Q: What does DFT-r2SCAN give for zinc blende AlN?
A: The density is 3.26 g/cm³ and the cohesive energy is 5.80 eV/atom.
Experimentally, AlN (P63mc) has a cohesive energy of 5.76 eV per atom (heats of formation). Experimentally, AlN (phase not stated) has a density of 3.26 g/cm³ (298 K, hexagonal).

Q: What does r2SCAN+U give for the CaZn₃Fe₈O₁₆(100) surface (C2, no. 5)?
A: The ionization energy is 4.76 eV.

Q: What does DFT-PBEsol give for the Ti₂VGa(010) surface (Cmcm, no. 63)?
A: The work function is 4.81 eV.

Task: estimate the DFT-PBEsol result for wurtzite BN (compare: structure).
Answer: volume in PBEsol 5.88 Å³ per atom and formation energy in PBEsol -1.331 eV per atom
Measurements on it find a formation enthalpy of -262 kJ/mol (w-BN (wurtzitic), 298 K, derived from measured w-BN to h-BN transformation enthalpy, differential scanning calorimetry). Measurements on BN (F-43m) find a volume of 5.91 Å³/atom (diffraction).